DFT-r2SCAN run on W5Ag (No. 65), -1% (001) biaxial strain (remark: without LO-TO splitting) finished: highest optical phonon frequency at Γ = 206 cm-1
DFT-PBEsol run on MgSn3S2Se2 (No. 166) finished: density of states within about 0.2 eV of the Fermi energy = 0.052 states/eV per atom
DFT-HSE06 run on Sr2AsI (No. 166), under uniaxial strain of +3% in the [1-100] direction, other dimensions fixed finished: min. optical phonon freq. at Γ (imag. as negative) = 44.50 cm-1
DFT-r2SCAN run on Ti3VNiZn (No. 44) (remark: doubtful: the cell and its end members may not have kept one structure) finished: enthalpy of mixing ΔH_mix from the P4/mmm end members Ti4NiZn and V4NiZn = 52.07 meV/atom
DFT-HSE06 run on magnesium aluminate (No. 160) finished: calculated bandgap energy = 6.49 eV
DFT-PBEsol run on Ca2RhZn3 (R-3m) finished: density of states within about 0.2 eV of the Fermi energy = 0.625 states/eV per atom, shear modulus (VRH average) = 34.06 GPa, Hill-averaged Young's modulus = 88.84 GPa, C11 = 111.7 GPa, C12 = 51.03 GPa, C13 = 54.77 GPa
PBEsol+SOC run on MnCN2 (P-6m2) finished: net magnetic moment μ = 0.00 Bohr magnetons per atom
DFT-r2SCAN run on MoRu2Zn (No. 225), at 10 GPa finished: unit-cell edge length a = 6.002 angstrom, theoretical density = 11.17 g/cm3, ⟨dNN⟩ = 2.599 angstrom, mean bond length between the Mo site and its 8 nearest neighbours = 2.599 angstrom
HSE12s+SOC run on Li2GeSe3 (Imm2) finished: electron effective mass m* = 0.34 m₀
DFT (LDA) run on BaBO3 (P1), at 4.5 GPa finished: calculated minimum direct band gap = 3.758 eV
B3LYP+SOC run on BeZnSeTe (No. 160) finished: volume = 23.9 Å3/atom
r2SCAN+D3(BJ) run on BeZn3SeTe2S (No. 25) finished: hole conductivity effective mass (directional harmonic mean) = 0.295 m₀, maximum zone-centre phonon frequency ω_max of the modelled cell = 486.2 cm-1, enthalpy of mixing ΔH_mix from the Pmm2 end members BeZn3SeTe3 and BeZn3SeS3 = 35.06 meV/atom
DFT-HSE06 run on ZnSnPAs (No. 160) finished: min. optical phonon freq. at Γ (imag. as negative) = 59.30 cm-1
DFT-PBEsol run on PbCdSeTe (R3m) finished: formation enthalpy = -0.39 eV atom⁻¹
DFT (LDA) run on tetragonal SiS2 (I-42d) finished: volume = 20.7 Å3/atom [observed: volume 21.34 Å³/atom (diffraction)]
DFT-HSE06 run on Cu2ZrP2 (No. 164), +3% uniaxial deformation along [0001] (remark: without LO-TO splitting) finished: highest optical phonon frequency at Γ = 329 cm-1
DFT-PBEsol run on GaAl4AsSb4 (No. 160), -1.5% (0001) biaxial strain finished: unit-cell edge length a = 4.226 angstrom, cell parameter along the c axis = 52.93 angstrom, theoretical density = 4.500 g/cm3, ⟨dNN⟩ = 2.582 angstrom, shortest Al–X distance (X in the first shell) = 2.458 angstrom, maximum distance from Al to its first-shell neighbors = 2.660 angstrom
SevenNet-l3i5 (machine-learned potential) run on Ta2MoB4 (Immm) finished: volume = 10.3 Å3/atom
DFT (LDA) run on Al4AsSb3 (No. 115), -1% uniaxial deformation along [100] finished: strain energy = 0.743 meV/atom, σ_uniaxial (tensile > 0) = -0.891 GPa
EAM (force field) run on ZrTiAg (No. 107), -1% uniaxial deformation along [100] finished: min. optical phonon freq. at Γ (imag. as negative) = 106.8 cm-1
DFT-PBEsol run on Mg4Zn4S7Se (P3m1) finished: hole conductivity effective mass (directional harmonic mean) = 0.636 m₀, shear modulus (VRH average) = 22.38 GPa, Hill-averaged Young's modulus = 60.20 GPa, C11 = 98.39 GPa, C12 = 50.58 GPa
optB88-vdW run on Cs2NaNbSe4 (No. 121) finished: formation enthalpy = -1.15 eV atom⁻¹
mBEEF run on delafossite silver indium oxide finished: volume = 15.0 Å3/atom [observed: volume 14.63 Å³/atom (diffraction)]
WC run on Ca2MgAl6C6 (No. 162) (remark: doubtful: it includes the strain energy of another functional's geometry) finished: enthalpy of mixing ΔH_mix from the P-3m1 end members MgAl2C2 and CaAl2C2 = 11.13 meV/atom